According to PET-OMAD-S (machine-learned potential), H4HfTi in P4/mmm (remark: doubtful: it relaxed to a cell whose proportions differ from the given one's by over 8%) has a volume of 7.8 Å³/atom.
According to GGA-PBE, C15 LaPt2 has a volume of 20.2 Å³/atom. As measured, it has a volume of 19.63 Å³/atom (diffraction).
At the SevenNet-l3i5 (machine-learned potential) level, α-titanium (-0.8% biaxial strain in the (0001) plane) shows a volume of 17.3 Å³/atom. In the lab, unstrained Ti (P63/mmc) shows a volume of 17.66 Å³/atom (diffraction).
According to Stillinger-Weber (force field), zinc blende cadmium monosulfide (+1.5% biaxial strain in the (110) plane) has a volume of 25.4 Å³/atom. Experiment gives unstrained CdS (F-43m) a volume of 24.81 Å³/atom (diffraction).
According to PET-MAD-S 1.6 (machine-learned potential), SeTeZn2 in P-4m2 (at 6 GPa) has a volume of 23.3 Å³/atom.
At the r²SCAN level, AlN4Sc2Y in Cmmm shows a calculated band gap of 0.58 eV.
At the PET-OMAD-S+D3(BJ) (machine-learned potential) level, diamond (carbon) (+2% biaxial strain in the (001) plane) shows an energy relative to the unstrained cell of 14.53 meV/atom and a mean in-plane stress, positive in tension of 20.80 GPa.
According to r²SCAN, HfMoCN in P3m1 has a density of states within about 0.2 eV of the Fermi level of 0.361 states/eV per atom, a mean Fermi velocity of 3.571 10⁵ m/s, a Drude plasma energy (mean over directions) of 3.504 eV, a Drude plasma energy (in the basal plane) of 4.218 eV, a Drude plasma energy (along c) of 1.124 eV and a resistivity times mean free path, ρλ (mean over directions) of 16.33 10⁻¹⁶ Ω m².
According to GGA-PBEsol, As4Li4MgZn3 in P-43m (remark: doubtful) has a static dielectric constant of 17.0.
At the PET-OMAD-S (machine-learned potential) level, Cu2LiZn in Fm-3m (remark: without LO-TO splitting) shows a highest zone-center phonon frequency of 428 cm-1.
According to r²SCAN, gallium monoarsenide (at 6 GPa) has a calculated band gap of 1.51 eV. In the lab, GaAs (F-43m) at ambient pressure shows a band gap of 1.43 eV (bulk).
At the r²SCAN level, RuSiV in F-43m shows a formation energy of -0.31 eV/atom.
According to optB86b-vdW, AlGa2N3 in I-4m2 (on the lattice of In2AlN3) has a mean electron effective mass of 0.10 m_e.
According to AM05, Au2PdSn in P-6m2 has a density of states within about 0.2 eV of the Fermi level of 0.472 states/eV per atom and a mean Fermi velocity of 6.860 10⁵ m/s.
According to r2SCAN+rVV10, perovskite potassium trifluoromagnesate (+2.4% biaxial strain in the (001) plane, other dimensions held) has an energy relative to the unstrained cell of 7.058 meV/atom and a mean in-plane stress, positive in tension of 4.303 GPa.
At the GGA-PBEsol level, antiperovskite AlCSc3 (remark: doubtful) shows a density of states within about 0.2 eV of the Fermi level of 0.217 states/eV per atom.
According to DFT-LDA, C2HfTa in P4/mmm has an elastic Debye temperature of 592.3 K.
At the GGA-PBEsol level, AlLi2Pt in F-43m shows an elastic constant C44 of 66.18 GPa, a Poisson's ratio (Hill average) of 0.305, a longitudinal speed of sound in a polycrystal of 4.486 km/s, a transverse speed of sound in a polycrystal of 2.375 km/s and an elastic Debye temperature of 332.4 K.
At the GGA-PBE level, indium monophosphide (+1.5% uniaxial strain along [001]) shows a volume of 26.6 Å³/atom. In the lab, unstrained InP (F-43m) shows a volume of 25.27 Å³/atom (diffraction).
According to GGA-PBEsol, Hf2Li in I4/mmm has an elastic constant C13 of 40.62 GPa, an elastic constant C33 of 36.48 GPa, an elastic constant C44 of 44.15 GPa, a Drude plasma energy (mean over directions) of 3.817 eV, a Drude plasma energy (in the basal plane) of 3.902 eV and a Drude plasma energy (along c) of 3.641 eV.
At the GGA-PBEsol level, hexagonal tungsten monocarbide in P-6m2 shows a lattice constant a of 2.898 Å, a lattice constant c of 2.827 Å, a density of 15.81 g/cm³ and a mean distance to the nearest neighbour of 2.191 Å. In experiments on it, a = 2.906, c = 2.837 Å (simple hexagonal, 298 K) and the density is 15.6 g/cm³ (298 K).
According to DFT-LDA, Ag2GaSc in Fm-3m has a density of states within about 0.2 eV of the Fermi level of 0.354 states/eV per atom, a mean Fermi velocity of 6.486 10⁵ m/s, a shear modulus (Hill average) of 22.88 GPa, a Young's modulus (Hill average) of 64.50 GPa, an elastic constant C11 of 124.5 GPa and an elastic constant C12 of 115.8 GPa.
According to GGA-PBEsol, GeO4Sn in Cmmm has a bulk modulus of 210 GPa.
At the GGA-PBE level, bcc vanadium metal (+0.5% uniaxial strain along [001]) shows a volume of 13.5 Å³/atom. In the lab, unstrained V (Im-3m) shows a volume of 13.85 Å³/atom (300 K, diffraction).